Y<sub>2</sub>ClF(11-20) surface (R3m, no. 160), 5.5 Å thick film by DFT-LDA -> CBM depth below vacuum 2.24 eV
2H-SiC(10-10) surface, slab thickness 13.4 Å, H-passivated by HSE06@PBE -> CBM depth below vacuum 1.91 eV
γ-GaSe, two-dimensional structure, 1 layer thick by PBEsol+D3(BJ) -> CBM depth below vacuum 3.61 eV; vs experimental value: GaSe (phase not stated): electron affinity 3.35 eV
InGa<sub>2</sub>As<sub>3</sub>(100) surface (I-4m2, no. 119), 8.3 Å thick film by RPBE -> CBM depth below vacuum 3.60 eV
B<sub>2</sub>NP(11-20) surface (P3m1, no. 156), 8.6 Å thick film by DFT (PBEsol) -> CBM depth below vacuum 3.99 eV
zinc-blende SnGe(110) surface, slab thickness 10.8 Å, H-passivated by r2SCAN meta-GGA -> CBM depth below vacuum 3.77 eV
WSSe, neutral antisite Se on the S sublattice in a sheet, supercell of 36 atoms by DFT (PBE) (remark: doubtful) -> CBM depth below vacuum 3.98 eV
ZnTe, (10-10) thin film, slab thickness of about 7 Å by PBEsol+D3 -> CBM depth below vacuum 3.29 eV
RbLaS2 (R-3m), (11-20) surface, 8.5 Å film by optB88-vdW -> CBM depth below vacuum 2.04 eV
4H-ZnS(11-20) surface, 5.8 Å thick film by HSE06@PBE -> CBM depth below vacuum 3.27 eV; vs experimental value: ZnS (zincblende, F-43m): electron affinity 3.9 eV
InS (P63/mmc), sheet, 2 layers by DFT-LDA -> CBM depth below vacuum 4.86 eV
Na<sub>4</sub>OBr<sub>2</sub>(001) surface (I4/mmm, no. 139), 21.8 Å thick film by DFT (PBE) -> CBM depth below vacuum 1.85 eV
SrS, (001) thin film, ca. 12 Å thick, outermost strontium exchanged for lead by revPBE -> CBM depth below vacuum 3.10 eV
AlBN<sub>2</sub>, two-dimensional structure by LAK -> CBM depth below vacuum 1.86 eV
Ga<sub>3</sub>Se<sub>2</sub>S, two-dimensional structure by DFT (PBEsol) (remark: doubtful) -> CBM depth below vacuum 3.79 eV
alpha-GeSe, two-dimensional structure, 1 layer thick by vdW-DF-cx -> CBM depth below vacuum 3.47 eV; vs experimental value: GeSe (Pnma): electron affinity 4.27 eV (ionisation energy less the band gap)
rock-salt LiH(110) surface, 9.8 Å thick film by PBE+D4 -> CBM depth below vacuum 1.17 eV
SrCa<sub>2</sub>F<sub>6</sub>, (110) thin film, approximately 10 Å thick, {111} in cubic notation by PBE0@PBE -> CBM depth below vacuum 0.83 eV
H<sub>4</sub>NF(10-10) surface (P6<sub>3</sub>mc, no. 186), 3.8 Å thick film by PW91 -> CBM depth below vacuum 1.18 eV
PbSnSe<sub>2</sub>(100) surface (P4/nmm, no. 129), 8.7 Å thick film by r2SCAN meta-GGA -> CBM depth below vacuum 3.60 eV
InGaZnO<sub>4</sub>(11-20) surface (R3m, no. 160), 8.3 Å thick film by DFT (PBEsol) -> CBM depth below vacuum 4.74 eV
HfZrSnS<sub>6</sub>, two-dimensional structure by HSE06@PBE -> CBM depth below vacuum 5.58 eV
GeC (P6<sub>3</sub>/mmc, no. 194), two-dimensional structure, 2-layer-thick film by DFT-LDA -> CBM depth below vacuum 4.07 eV
hexagonal CdS(10-10) surface, 7.3 Å thick film by DFT (PBE) -> CBM depth below vacuum 4.34 eV; vs experimental value: CdS (P63mc): electron affinity 4.8 eV (single crystal, photoemission)
Ba<sub>3</sub>GaN<sub>3</sub>(0001) surface (P6<sub>3</sub>/m, no. 176), 14.2 Å thick film by LAK -> CBM depth below vacuum 2.20 eV
Sc3Sb3SeS2Te6, sheet by HSE06 hybrid DFT (remark: doubtful) -> CBM depth below vacuum 3.20 eV
AlN(10-10) surface, 5.4 Å thick film by DFT (PBEsol) -> CBM depth below vacuum 3.21 eV; vs experimental value: AlN (wurtzite, P63mc): electron affinity 1.9 eV (298 K)
InSb(110) surface, 4.6 Å thick film by DFT-LDA -> CBM depth below vacuum 3.97 eV; vs experimental value: electron affinity 4.59 eV (single crystal, (110) face, photoelectric threshold minus gap)
CdI2-type MgI2 (P-3m1), sheet, 1 layer by DFT-LDA -> CBM depth below vacuum 2.90 eV
GaAs(110) surface, 6.0 Å thick film by WC -> CBM depth below vacuum 4.80 eV; vs experimental value: electron affinity 4.07 eV (single crystal, (110) face, photoelectric threshold minus gap)
CdCl2-type NiI<sub>2</sub> (R-3m, no. 166), two-dimensional structure, 2-layer-thick film by rev-vdW-DF2 (remark: not the ground state) -> CBM depth below vacuum 5.23 eV
GeSi<sub>2</sub>(11-20) surface (P3m1, no. 156), slab thickness 5.8 Å, H-passivated by r2SCAN meta-GGA -> CBM depth below vacuum 3.15 eV